First-principles data

crystal & symmetry & system & method & computed band gap Eg [eV] & experimental value \\
\hline
hexagonal BN & P-6m2, #187 & isolated sheet, 1 layer & rSCAN & 5.23 & BN (P-6m2): optical gap 5.83 eV (film, 1 layer, UV-vis absorption) \\
Hf3NbTi4Si8 & Pmm2 & - & LDA (VWN) & 0.00 & - \\
orthorhombic ZrTiGe2O8 & Immm, #71 & - & DFT (PBEsol) & 1.42 & - \\
2H-WTe2 & - & isolated sheet, 1 layer & DFT (LDA) & 1.12 & WTe2 (6-layer polytype, Pmn21): band gap 0.03 eV (film, doped, 2 layers, 10 K, ARPES) \\
(10-11)-oriented rhombohedral Pt3Pd2 surface & R-3m, #166 & 9.5 Å film & DFT (PBE) & 0.00 & - \\
Al2InGaO6 & R3 & - & DFT (PBEsol) & 3.07 & - \\
hexagonal YPt5 & P6/mmm, #191 & - & vdW-DF-cx & 0.00 & - \\
monoclinic Mo2S3Te & Cm, #8 & isolated sheet, 2 layers & HSE06@PBE & 1.62 & - \\
trigonal ZnSiP2 & P3m1, #156 & - & SCAN & 0.00 & ZnSiP2 (chalcopyrite, I-42d): band gap 2.13 eV (300 K, pseudodirect, undoped) \\
epsilon-MoO3 & - & isolated sheet, 1 layer & DFT (PBE) & 1.63 & bulk MoO3 (Pnma): band gap 2.9 eV (crystalline) \\
(100)-oriented orthorhombic Ge5Si surface & Imm2, #44 & 6.1 Å film, hydrogen-capped & DFT (PBE) & 1.27 & - \\
Mg2CdZnO4 & P3m1 & (11-20) surface, 6.6 Å film & hybrid DFT (HSE06) & 3.20 & - \\